Computed values

According to DFT (r2SCAN), IrO$_4$Pd (space group Cmmm, orthorhombic) ((001) in-plane biaxial strain of +0.75%) has a net magnetic moment of 0.2 μB per atom. At the hybrid DFT (HSE06) level, ZnPd2In (space group Fm-3m) (remark: without LO-TO splitting) shows a highest zone-center phonon frequency of 168 cm⁻¹. According to BLYP, AgHf$_4$N$_2$S (space group P$\bar{6}$m2, hexagonal) has a density of states within about 0.2 eV of the Fermi level of 0.505 states/eV per atom. According to hybrid DFT (HSE06), Li3Rh6SiGe2 (space group Immm) has a calculated band gap of 0.0 eV. According to DFT (LDA), Au$_2$Ba$_2$In (space group Immm, orthorhombic) has a calculated band gap of 0.0 eV. According to PBEsol+DMFT, NbO$_2$Sr (space group R$\bar{3}$m, rhombohedral) has a largest lasting moment of a d shell in the paramagnet of 0.380 μB, a largest instantaneous moment of a d shell of 1.672 μB and a mass enhancement of the quasiparticles of 1.415. At the B1WC level, Al$_3$NP$_2$ (space group Imm2, orthorhombic) (at a pressure of 5 GPa) shows a calculated smallest direct gap of 1.007 eV. At the optB88-vdW level, SrMgZnGa2 (space group I-4m2) shows a density of states within about 0.2 eV of the Fermi level of 0.425 states/eV per atom, a shear modulus (Hill average) of 32.92 GPa, a Young's modulus (Hill average) of 80.74 GPa, an elastic constant C11 of 89.18 GPa, an elastic constant C12 of 23.87 GPa and an elastic constant C13 of 32.70 GPa. According to BEEF-vdW, FeNi$_7$ (space group Fm$\bar{3}$m, cubic) (lattice fixed to that of FePd$_7$) has a net magnetic moment of 1.0 μB per atom. According to DFT-PBEsol, Ca$_2$NiPd (space group Fm$\bar{3}$m, cubic) has a volume of 20 Å³ per atom. At the PET-OMat-S (machine-learned potential) level, As$_2$NiPdZn$_2$ (space group P$\bar{4}$m2, tetragonal) (-0.75% [100] uniaxial strain) shows a lowest optical phonon at the zone centre (negative if imaginary) of 63.10 cm⁻¹. According to DFT-PBEsol, scandium vanadate (ScVO$_4$) (space group P2/c, monoclinic) (remark: without LO-TO splitting) has a highest zone-center phonon frequency of 846 cm⁻¹. As measured, ScVO4 (I41/a) has a highest zone-centre phonon of 826.1 cm⁻¹ (powder, Raman). At the rSCAN level, zinc-blende AlP (space group F-43m) (+1% uniaxial strain along [110]) shows a volume of 21 Å³ per atom. At the TASK level, BeZn5Se6 (space group P3m1) shows a calculated band gap of 3.2 eV. At the MACE-MPA-0 (machine-learned potential) level, Ge$_2$Pd$_6$Si (space group P$\bar{6}$, hexagonal) shows an elastic constant C44 of 71.78 GPa, a Poisson's ratio (Hill average) of 0.370, a longitudinal speed of sound in a polycrystal of 4.540 km/s, a transverse speed of sound in a polycrystal of 2.061 km/s and an elastic Debye temperature of 279.2 K. According to DFT (r2SCAN), Cu$_3$O$_2$S$_2$Sr (space group Amm2, orthorhombic) has a formation energy of -0.8 eV per atom. At the DFT (r2SCAN) level, AlGeIn$_3$O$_8$ (space group Cm, monoclinic) (lattice fixed to that of AlGa$_3$GeO$_8$) (remark: without LO-TO splitting) shows a highest zone-center phonon frequency of 909 cm⁻¹. According to DFT-PBEsol, In$_2$MgRh$_3$ (space group P$\bar{3}$m1, trigonal) has a bulk modulus of 163 GPa. At the DFT (r2SCAN) level, ordered Pb$_2$CdSe$_{2.5}$Te$_{0.5}$ (space group P$\bar{3}$m1, trigonal) shows a mean electron effective mass of 0.17 electron masses. At the DFT (r2SCAN) level, MgTiAuAg (space group F-43m) shows a density of states within about 0.2 eV of the Fermi level of 0.566 states/eV per atom, a mean Fermi velocity of 3.940 10⁵ m/s, a Drude plasma energy (mean over directions) of 3.709 eV and a resistivity times mean free path, ρλ (mean over directions) of 15.43 10⁻¹⁶ Ω m². At the DFT (LDA) level, MoPt (space group P4/nmm, tetragonal) shows a density of states within about 0.2 eV of the Fermi level of 0.577 states/eV per atom and a mean Fermi velocity of 5.697 10⁵ m/s. According to mBEEF, SrZnAg (space group P-6m2) has a density of states within about 0.2 eV of the Fermi level of 0.560 states/eV per atom and a mean Fermi velocity of 6.542 10⁵ m/s. At the hybrid DFT (HSE06) level, AlTaW$_4$ (space group Cmmm, orthorhombic) shows an elastic Debye temperature of 346.3 K. At the PET-OMat-S (machine-learned potential) level, CoGeTa$_4$ (space group I422, tetragonal) shows a volume of 16 Å³ per atom.